DFT results

compound	symmetry	case	functional	calculated smallest valence-to-conduction band gap at the same k-point [eV]	expt.
monoclinic SiO2	C2, No. 5	(001) biaxial strain, ε = -1.5%	HSE06@PBE	7.548	unstrained SiO2 (P42/mnm): optical gap = 8.75 eV (single crystal, 290 K, optical absorption threshold)